Simulation summary

We ran sX-LDA on LiGaSi2O6 (C222, no. 21) (on the lattice of LiAlSi2O6) and found that its computed bandgap energy is 6.16 eV.
When Bi2Te2S (C2/m, no. 12) is calculated with HSE06+D3(BJ), the computed bandgap energy is 0.45 eV. When Bi2Te2S (R-3m) is measured, the band gap is 0.22 eV (polycrystal, from the Seebeck coefficient against temperature).
When 1T-TiSe2 (+4.5% shear strain between [1-100] and [0001]) is calculated with HSE06+D3(BJ), the computed bandgap energy is 0.00 eV. Experiment gives unstrained TiSe2 (1T, normal state (1x1x1), P-3m1) a band gap of 0.07 eV (300 K, earlier equilibrium experiments).
When TaRh2B4 (Immm) (+1.5% uniaxial strain along [001], other dimensions held) is calculated with SOGGA11, the computed bandgap energy is 0.00 eV.
When SnSb2S2Te2 (R3m, no. 160) is calculated with HSE, the computed bandgap energy is 0.15 eV.
We ran r2SCANh on ScAl4N5 (I-4m2) and found that its computed bandgap energy is 3.77 eV. In the lab, Sc0.20Al0.80N (wurtzite, P63mc) shows a band gap of 5.4 eV (film, optical absorption).
We ran GGA-PBEsol on Hf4PtPd (P4/mmm, no. 123) (-1.2% uniaxial strain along [001]) and found that its computed bandgap energy is 0.00 eV.
When NaZn2GaO4 (I-42m, no. 121) (+2% biaxial strain in the (110) plane) is calculated with HSE, the computed bandgap energy is 3.30 eV.
When Au2HgSnS3Te (Cm, no. 8) is calculated with vdW-DF3-opt2, the computed bandgap energy is 0.00 eV.
When CaZrO3 (Pm-3m, no. 221) (on the lattice of CaGeO3) is calculated with HSE, the computed bandgap energy is 4.87 eV.
We ran HSE on TaNbCo2SiGe (I-4) and found that its computed bandgap energy is 1.75 eV.
When Ag2VPO6 (C2/m, no. 12) (at 6 GPa) is calculated with HSE, the computed bandgap energy is 3.17 eV.
When CaCu4Cd (F-43m, no. 216) is calculated with HSE, the computed bandgap energy is 0.00 eV.
When Ga5C3N (P63mc, no. 186) (on the lattice of Al5C3N) is calculated with HISS, the computed bandgap energy is 1.91 eV.
We ran r2SCAN+D3(BJ) on Bi4SOSe2Cl4 (Cm, no. 8) (+4.5% uniaxial strain along [001]) and found that its computed bandgap energy is 1.80 eV.
When HfZrSnSe6 (P312, no. 149) (-0.5% biaxial strain in the (0001) plane) is calculated with HSE06+D3(BJ), the computed bandgap energy is 0.33 eV.